DFT results

Task: estimate the r²SCAN result for Li2ThN2 in P-3m1.
Answer: net magnetic moment 0.00 μB/atom

Q: What does r²SCAN+rVV10 give for CsK2Au3Sb2 in R-3m?
A: The shear modulus is 13 GPa and the Young's modulus is 32 GPa.

Task: estimate the HSE06 result for chalcopyrite AgAlTe2.
Answer: volume 30.8 Å³/atom
Experiment gives it a volume of 29.31 Å³/atom (diffraction).

Q: What does r²SCAN give for the (100) surface of Mn2Al3 in P4132?
A: The surface energy is 1.53 J/m2.

Task: estimate the HSE06 result for Gd3InO6 in R-3.
Answer: calculated band gap 4.97 eV

Q: What does r²SCAN give for Sr3Rh4Pb13 in Pm-3n?
A: The density is 10.56 g/cm³, the energy above competing phases is -16 meV/atom, the cohesive energy is 3.56 eV/atom and the states at Fermi level is 0.46 per eV per atom.

Task: estimate the HSE06 result for pyrochlore Y2Hf2O7.
Answer: strongest infrared line in HSE06 305 cm⁻¹, strength of the strongest infrared line in HSE06 5682 km/mol per formula unit, strength per volume of all the infrared lines in HSE06 78.85 km/mol per Å³, share of the strongest infrared line in the strength of all, in HSE06 51 % and highest vibration at Γ, without the longitudinal shift, in HSE06 806 cm⁻¹

Q: What does HSE06 give for Ca6VO8 in Fm-3m?
A: The calculated least direct gap is 3.04 eV, the density is 3.36 g/cm³ and the energy above competing phases is 21 meV/atom.